DFT results

## BaAg$_6$P$_2$ [No. 123]
DFT (r2SCAN) results
N_5d(E$_F$) of Ba in states/(eV·Ba atom): 0.15
N_4d(E$_F$) of Ag in states/(eV·Ag atom): 0.048
N_3p(E$_F$) of P in states/(eV·P atom): 0.42

## LiBeInBr$_4$ [No. 11]
r2SCAN with spin–orbit coupling results
valence-band spin splitting Δ$_v$: 0.00 meV
α (VB spin splitting): 0.00 eV Å
spin splitting Δ$_{CB}$: 0.00 meV
SOC-induced spin-splitting parameter α (conduction band): 0.00 eV Å

## CsMnScCl$_6$ [No. 149]
r2SCAN+U+rVV10 results
basal-plane hole effective mass: 8.5 m_e
effective mass of holes in the c direction: 22 m_e

## FePd$_3$Cu$_2$ [No. 123]
DFT (r2SCAN) results
atomic volume: 13 Å³ per atom

## Rh$_4$Zn$_2$GaSn [No. 123]
DFT (r2SCAN) results
electric field gradient V$_{zz}$ at Sn: 0.58 ×10²¹ V/m²
EFG asymmetry parameter η at the Sn site: 0.00

## C$_5$H$_6$N$_6$S$_4$ [No. 2]
r2SCAN+rVV10 results
atomic volume: 12 Å³ per atom
measured: volume 12.37 Å³/atom (298 K, diffraction)

## NaTbSi$_2$O$_6$ [No. 2]
r2SCAN shifted to the HSE06 gap results
n$_∞$: 1.59
optical dielectric constant: 2.52
optical constant n at 589 nm: 1.60
long-wavelength birefringence: 0.012
birefringence Δn at 589 nm: 0.013
Abbe value: 66

## Zr$_3$CuC [No. 63]
DFT (r2SCAN) results
modulus of elasticity in shear: 68.3 GPa
E: 176 GPa
Poisson's ratio σ: 0.29
crystallographic density D$_x$: 6.75 g/cm3
bulk modulus: 137 GPa
universal anisotropy factor A$_U$: 0.27

## Ti$_4$PtIn [No. 12]
DFT (r2SCAN) results
atomic volume: 17 Å³ per atom

## Ca$_2$MnRh$_3$As$_4$ [No. 115]
DFT (r2SCAN) results
largest sphere-integrated spin magnetic moment: 3.78 μB

## Ga$_3$Al$_{13}$ [No. 38]
DFT (r2SCAN) results
distance between the nearest gallium and aluminum atoms: 2.80 Å
distance between nearest aluminum atoms: 2.81 Å

## Sc5Ru4Hg [P4/mmm]
DFT (r2SCAN) results
average Bader volume of Sc: 10.4 Å3
average Bader volume of Ru: 23.4 Å3
average Bader volume of Hg: 27.6 Å3